Computed values

We ran r²SCAN+rVV10 on C₁₀H₈Br₂CdN₂ (C2/c) and found that its volume per atom is 12.1 Å^3/atom. Measurements on it find a volume of 12.56 Å³/atom (294 K, diffraction).